Calculated properties

orthorhombic ferrous orthosilicate [Pnma]
functional: PBE+D3
remark: D3 may have made this false
formation enthalpy: -1.72 eV per atom
measured: formation enthalpy = -1479.3 kJ/mol (fayalite, 298 K)

cubic CeRu4Sb12 [Im-3]
functional: PBE0
lattice constant a: 9.265 angstrom
measured: a = 9.266 Å (filled skutterudite)

Cs2W3O9(TeO3) [P63]
functional: revPBE+D3
lattice constant a: 7.400 angstrom
unit-cell parameter c: 12.614 angstrom
measured: a = 7.328, c = 12.408 Å (296 K, diffraction)

ferroelectric LiNbO3 [R3c], on the r2SCAN structure
functional: GGA-PBEsol
remark: on the structure from r²SCAN
electronic part of the relative permittivity (ε_el): 5.36
measured: electronic permittivity = 4.5 (single crystal, at 1060 nm, square of refractive index at 1.06 um)

orthorhombic Eu3In2P4 [Pnnm]
functional: RPBE
lattice constant a: 6.779 angstrom
lattice parameter b: 16.149 angstrom
unit-cell parameter c: 4.344 angstrom
measured: a = 6.699, b = 16.097, c = 4.271 Å (90 K, diffraction, on the paper's own axes)

antifluorite dilithium selenide
functional: B3LYP
theoretical E_g: 4.44 eV

monoclinic Y2Mo4O15 [P2_1/c]
functional: HSE06+D3
remark: D3 may have made this false
formation enthalpy: -2.41 eV per atom

inverse spinel copper(II) ferrite [Imma]
functional: r2SCAN+rVV10
spin magnetic moment of Cu: 0.61 μ_B
spin magnetic moment of Fe: 3.79 μ_B

YbB6 [Pm-3m]
functional: AM05
lattice constant a: 4.095 angstrom
measured: a = 4.14 Å (cubic)

zinc aluminate spinel [Fd-3m]
functional: r²SCAN
remark: without LO-TO splitting
top zone-centre optical mode: 781 cm⁻¹
measured: highest zone-centre phonon = 758 cm⁻¹ (single crystal, Raman)

orthorhombic calcium tin oxide [Pnma]
functional: BLYP
rigidity modulus μ of the isotropic aggregate: 73.8 GPa
aggregate Young's modulus: 187 GPa
Poisson's ratio of a randomly oriented polycrystal: 0.265
C11: 251 GPa
C12: 80.4 GPa
C13: 89.8 GPa
measured: shear modulus = 88 GPa (powder, ultrasonic interferometry)

orthorhombic silver(I) sulfate [Fddd]
functional: HSE
theoretical minimum direct band gap: 3.31 eV

AgAsSe2 [R-3m]
functional: GGA-PBE
volume per atom: 21.9 Å³ per atom
measured: volume = 22.54 Å³/atom (diffraction)

wittichenite BiCu3S3, r2SCAN-optimized structure
functional: TASK
theoretical minimum direct band gap: 1.44 eV
measured: BiCu3S3 (P212121): smallest direct gap = 1.18 eV (film, 80 K, optical absorption onset)

tetragonal bismuthyl chloride [P4/nmm]
functional: r2SCAN+rVV10, harmonic
highest Γ phonon frequency (with NAC): 541 cm⁻¹

zinc-blende BeSe [F-43m], on the r2SCAN structure
functional: G0W0 from r2SCAN, plus r2SCAN's shift by spin-orbit coupling
theoretical minimum direct band gap: 5.92 eV
measured: smallest direct gap = 5.5 eV (zincblende, direct gap at zone centre)

orthorhombic titanium(III) oxybromide [Pmmn]
functional: r2SCAN+D4
volume per atom: 18.9 Å³ per atom
measured: volume = 18.77 Å³/atom (diffraction)

stibiocolumbite (NbSbO4)
functional: RPBE
electronic part of the relative permittivity (ε_el): 5.51

hexagonal SrIn2As2 [P6_3/mmc]
functional: vdW-DF2
formation enthalpy: -0.65 eV per atom

cobalt triantimonide skutterudite
functional: revPBE
lattice constant a: 9.167 angstrom
measured: a = 9.034 Å (skutterudite, 298 K)

B33 ZrNi [Cmcm]
functional: MACE-MPA-0 (a learned potential that was trained on PBE), at its own relaxed structure and not DFT's
formation enthalpy: -0.45 eV per atom
measured: formation enthalpy = -101 kJ/mol, or -0.523 eV per atom (give or take 0.016, by direct synthesis calorimetry)

zirconium nickel stannide half-Heusler
functional: rVV10
bulk modulus B_0: 118 GPa

β-AgI [P63mc]
functional: r2SCAN-L
lattice constant a: 4.675 angstrom
unit-cell parameter c: 7.633 angstrom
measured: a = 4.592, c = 7.512 Å (β, wurtzite, 300 K)

tetragonal potassium hydrogen fluoride
functional: vdW-DF2
volume per atom: 13.9 Å³ per atom
measured: volume = 13.68 Å³/atom (diffraction)